Simulation summary

| formula | space group | expt. | method | result |
|---|---|---|---|---|
| orthorhombic HfNb2ON4 | Cmc2_1 | - | r2SCAN | density ρ 6.88 g/cm3; decomposition energy (negative if stable) 36 meV atom⁻¹; E_coh 6.83 eV atom⁻¹ |
| MgSnAsP | Pna21 | - | r2SCAN | density ρ 3.93 g/cm3; decomposition energy (negative if stable) 7 meV atom⁻¹; E_coh 3.21 eV atom⁻¹ |
| cubic MgAl7 | Fm-3m | - | r2SCAN | density ρ 2.67 g/cm3; decomposition energy (negative if stable) 20 meV atom⁻¹; E_coh 3.34 eV atom⁻¹; N(EF) 0.30 per eV per atom |
| cubic CrCd3Al28Sb32 | P-43m | - | r2SCAN+rVV10 | density ρ 4.43 g/cm3; decomposition energy (negative if stable) 52 meV atom⁻¹; E_coh 3.32 eV atom⁻¹; N(EF) 0.27 per eV per atom |
| HgZnSi2As4 | I-42m | - | r2SCAN | density ρ 5.67 g/cm3; decomposition energy (negative if stable) 94 meV atom⁻¹; E_coh 2.93 eV atom⁻¹ |
| orthorhombic ZnTcO3 | Pca2_1 | - | r2SCAN | density ρ 6.69 g/cm3; decomposition energy (negative if stable) 58 meV atom⁻¹; E_coh 4.85 eV atom⁻¹ |
| trigonal Au7InGa3Rh3O14 | P-3 | - | r2SCAN | density ρ 10.45 g/cm3; decomposition energy (negative if stable) 43 meV atom⁻¹; E_coh 4.26 eV atom⁻¹ |
| hexagonal Cu3Ge (copper germanide) | P6_3/mmc | - | r2SCAN | density ρ 8.83 g/cm3; E_coh 3.87 eV atom⁻¹; N(EF) 0.254 per eV per atom |
| Hf4CN3 | Cmmm | - | r2SCAN | density ρ 13.49 g/cm3; decomposition energy (negative if stable) 8 meV atom⁻¹; E_coh 7.66 eV atom⁻¹; N(EF) 0.26 per eV per atom |
| tetragonal LiCdAl3P4 | P-4m2 | - | r2SCAN+rVV10 | density ρ 3.05 g/cm3; decomposition energy (negative if stable) 64 meV atom⁻¹; E_coh 3.76 eV atom⁻¹ |
| cubic Y2O3 | Ia-3 | density 5.031 g/cm³ (theoretical density of full-dense solid), cohesive energy 7.21 eV per atom (with the zero-point motion left in, extrapolated to 0 K, from enthalpies of formation and atomisation) | r2SCAN | density ρ 5.02 g/cm3; E_coh 7.22 eV atom⁻¹ |
| triclinic CoCr3RhO12 | P-1 | - | r2SCAN+U | density ρ 3.41 g/cm3; decomposition energy (negative if stable) 42 meV atom⁻¹ |
| orthorhombic W5Ir2B14 | Cmcm | - | r2SCAN | density ρ 12.27 g/cm3; decomposition energy (negative if stable) -1 meV atom⁻¹; E_coh 7.05 eV atom⁻¹; N(EF) 0.17 per eV per atom |
| Hf3Te | Pm-3n | - | r2SCAN | density ρ 12.90 g/cm3; decomposition energy (negative if stable) 244 meV atom⁻¹; E_coh 5.53 eV atom⁻¹; N(EF) 1.09 per eV per atom |
| monoclinic W3MoReC5 | Pm | - | r2SCAN | density ρ 14.42 g/cm3; decomposition energy (negative if stable) 10 meV atom⁻¹; E_coh 7.66 eV atom⁻¹; N(EF) 0.15 per eV per atom |
| rhombohedral Ba2PbSbO6 | R-3 | - | r2SCAN | density ρ 7.50 g/cm3; decomposition energy (negative if stable) -2 meV atom⁻¹; E_coh 4.82 eV atom⁻¹; N(EF) 0.12 per eV per atom |
| cubic AlSb (aluminum antimonide) | F-43m | density 4.26 g/cm³ (300 K), cohesive energy 165 kcal/mol (zincblende) | r2SCAN+rVV10 | density ρ 4.23 g/cm3; decomposition energy (negative if stable) -238 meV atom⁻¹; E_coh 3.51 eV atom⁻¹ |
| Rb2Sn2O3 | I213 | - | r2SCAN+rVV10 | density ρ 4.81 g/cm3; decomposition energy (negative if stable) -54 meV atom⁻¹; E_coh 4.07 eV atom⁻¹ |
| monoclinic TiWO4 | C2/m | - | r2SCAN+rVV10 | density ρ 7.71 g/cm3; decomposition energy (negative if stable) 26 meV atom⁻¹; E_coh 6.86 eV atom⁻¹; N(EF) 0.27 per eV per atom |
| Ni4CoO8 | R-3m | - | r2SCAN+U | density ρ 5.17 g/cm3; decomposition energy (negative if stable) 101 meV atom⁻¹ |
| monoclinic Hg3TaF6 | C2/m | - | r2SCAN+rVV10 | density ρ 9.08 g/cm3; E_coh 4.02 eV atom⁻¹; N(EF) 0.072 per eV per atom |
| orthorhombic Cs2MnO3 | Cmcm | - | r2SCAN+U | density ρ 4.53 g/cm3 |
| cubic Laves phase YRh2 | - | - | r2SCAN | density ρ 9.28 g/cm3; decomposition energy (negative if stable) -84 meV atom⁻¹; E_coh 5.77 eV atom⁻¹; N(EF) 0.48 per eV per atom |
| rock-salt ZrS | Fm-3m | - | r2SCAN | density ρ 5.74 g/cm3; decomposition energy (negative if stable) 298 meV atom⁻¹; E_coh 5.88 eV atom⁻¹; N(EF) 0.66 per eV per atom |